Simulation summary

Q: What does Stillinger-Weber (force field) give for hexagonal CdSe3Zn2 (space group P6_3mc, #186)?
A: The volume is 24.3 Å³ per atom.

Task: estimate the r2SCAN meta-GGA result for Ba4Zr3SnO12 (space group P4/mmm) (-1% biaxial strain in the (001) plane).
Answer: volume 14.5 Å³ per atom

Task: estimate the PET-OMat-S (machine-learned potential) result for rhombohedral GeHgO3 (space group R32, #155).
Answer: volume 12.3 Å³ per atom

Q: What does r2SCAN meta-GGA give for HfWSi4 (space group Amm2)?
A: The volume is 15.0 Å³ per atom.

As measured, TaC (Fm-3m) has a volume of 11.04 Å³/atom (diffraction).
Task: estimate the DFT-LDA result for WC-type TaC (space group P-6m2).
Answer: volume 11.1 Å³ per atom

Task: estimate the GGA-PBEsol result for tetragonal ordered Ga0.25Al0.75Se (space group I-42m, #121).
Answer: volume 21.9 Å³ per atom

Task: estimate the GGA-PBE result for trigonal GaO4Sb (space group P3_121, #152).
Answer: volume 16.3 Å³ per atom

Task: estimate the GGA-PBE result for WMoN2 (space group P63/mmc).
Answer: volume 10.2 Å³ per atom

Q: What does DFT-LDA give for tetragonal ordered Sr0.5Ca0.5SnO3 (space group I-42m, #121)?
A: The volume is 12.5 Å³ per atom.

Q: What does PET-OMAD-S (machine-learned potential) give for tetragonal Fe2Si3 (space group P-4c2, #116) (-0.75% [100] uniaxial strain)?
A: The volume is 11.6 Å³ per atom.

Q: What does GGA-PBEsol give for rhombohedral AgAs2Ta (space group R-3m, #166)?
A: The volume is 18.1 Å³ per atom.

Experiment gives unstrained Mg2O4Si (Pnma) a volume of 10.37 Å³/atom (295 K, diffraction).
Q: What does SevenNet-0 (machine-learned potential) give for forsterite (Mg2O4Si) (+1.6% [100] uniaxial strain)?
A: The volume is 10.8 Å³ per atom.

Q: What does GGA-PBEsol give for orthorhombic ordered Ge0.25Si0.75O2 (space group Immm, #71) (at 4 GPa)?
A: The volume is 8.1 Å³ per atom.

Q: What does GGA-PBE give for CuBiOTe (space group P4/nmm) (+0.5% biaxial strain in the (001) plane)?
A: The volume is 20.2 Å³ per atom.

In experiments on S2W (R3m) at ambient pressure, the volume is 17.74 Å³/atom (diffraction).
Task: estimate the DFT-LDA result for 3R-S2W (space group R3m, #160) (at 1.5 GPa).
Answer: volume 16.7 Å³ per atom

Q: What does PET-OMat-S (machine-learned potential) give for tetragonal Ag2BiPSr (space group I4mm, #107)?
A: The volume is 24.8 Å³ per atom.